DFT results

crystal; space group; measured; functional; formation enthalpy [eV per atom]
LiN3; C2/m; formation enthalpy 10.8 kJ/mol, or 0.028 eV/atom (298 K); r2SCAN+D3; -0.2
tetragonal GdC2; -; formation enthalpy -101.2 kJ/mol (298 K, solid-state galvanic cell); r2SCANh; -0.3
Na2Ga2GeS6; Fdd2, #43; -; DFT (r2SCAN); -1.0
CeIn3; Pm-3m; formation enthalpy -47.88 kcal/mol (AuCu3 type, 298 K, DTA); BEEF-vdW, with its ensemble's spread; -0.4
La3Ni intermetallic; Pnma, #62; formation enthalpy -52.1 kJ/mol; revPBE; -0.2
skutterudite CoAs3; -; -; vdW-DF3-opt2; -0.3
α-AlO(OH); -; formation enthalpy -999.4 kJ/mol (diaspore, 298.15 K); BEEF-vdW; -2.3
MnSO4; Cmcm, #63; formation enthalpy -1064 kJ/mol (298 K); DFT (LDA); -1.6
1T-TiSe2; P-3m1; -; DFT (r2SCAN); -1.3
stannite Cu2ZnSnSe4; -; Cu2ZnSnSe4 (I-4): formation enthalpy -392 kJ/mol (calorimetry of direct synthesis from the elements); HSE06, corrected for spin-orbit coupling; -0.5
Cs2SnP2Se6; P21/c, #14; -; vdW-DF-cx; -0.6
Pb3(B3O7)(NO3); Pnma, #62; -; hybrid DFT (HSE06); -1.6
Ba2InSbSe5; Cmc21, #36; -; DFT-PBE; -1.2
scheelite-type CaMoO4; -; formation enthalpy -1545 kJ/mol, or -2.668 eV/atom (298.15 K, solution calorimetry and solubility); PET-MAD (a learned potential that was trained on r2SCAN), at its own relaxed structure and not DFT's; -2.8
strontium gallium sulfide (SrGa2S4); Fddd, #70; -; RPBE; -1.1
chalcopyrite LiGaTe2; I-42d; -; MS2; -0.6